Computed values

| Formula | Space group | System | observed | Theory | Remark | Computed band gap [eV] |
|---|---|---|---|---|---|---|
| YCuSb2 | P4/nmm | - | - | r2SCAN+rVV10 | - | 0.0 |
| PdBaSiGe2 | I4mm | - | - | r2SCAN+SOC | - | 0.0 |
| Al3Cu2NiY3 (10-10) surface | P-62m | 12.0 Å thick | - | HSEsol | - | 0.0 |
| IrRb4O4 (010) surface | C2/m | 6.5 Å thick | - | HSE06 | doubtful: two programs disagree under PBEsol | 1.5 |
| Ag2CaGeF8 (010) surface | Cmmm | 7.6 Å thick | - | HISS | - | 5.1 |
| ordered GaP0.5Sb0.5 | - | slab cut parallel to the (010) plane, t_film ≈ 7 Å, surface ∥ parent {11-20}_hex | - | HSE06 | - | 0.0 |
| HfIrGe | P63mc | (10-10) surface, 11.0 Å film | bulk HfIrGe (Pnma): band gap = 0 eV (a metal, no gap) | r2SCAN+SOC | - | 0.0 |
| ZrNiGeAs (100) surface | P4/nmm | 5.6 Å thick | - | GAM | - | 0.0 |